Simulation summary

We ran DFT (PBE) on Ge3La5 in P63/mcm and found that its volume per atom is 31 Å^3/atom.

When GePSbZn in I212121 (with the lattice vectors of ZnSnPSb) is calculated with hybrid DFT (HSE06), the computed direct gap Eg,dir is 0.259 eV.

We ran PET-OMat-S (machine-learned potential) on ordered W0.5Mo0.5N in Pmm2 and found that its E_form is -0.3 eV per atom.

When ordered Sc0.5In0.5N in P4/mmm is calculated with PET-OMAD-S (machine-learned potential), the B0 is 182 GPa.

We ran DFT (PBE) on YNbO4 in P21 (-0.8% biaxial strain in the (100) plane) and found that its computed direct gap Eg,dir is 2.853 eV. When unstrained YNbO4 (C2/c) is measured, the optical gap is 4.3 eV (luminescence excitation spectrum).

When Co2RuSi6 in P-3m1 (5 GPa) is calculated with PET-OMat-S (machine-learned potential), the volume per atom is 13 Å^3/atom.

When γ-Si3N4 in Fd-3m is calculated with DFT (PBE), the shear modulus (VRH average) is 248.6 GPa, the Hill Young's modulus EH is 581.6 GPa and the total energy with respect to the P63/m structure is 147.2 meV per atom. As measured, it has a shear modulus of 148 GPa (γ, spinel, nanoindentation) and a Young's modulus of 583.8 GPa (cubic spinel (gamma), ceramic, Brillouin scattering).

We ran DFT (r2SCAN) on tetragonal FeZr2 (under uniaxial strain of +1.5% in the [100] direction) (remark: without LO-TO splitting) and found that its maximum zone-center phonon frequency (no LO-TO splitting) is 252 1/cm.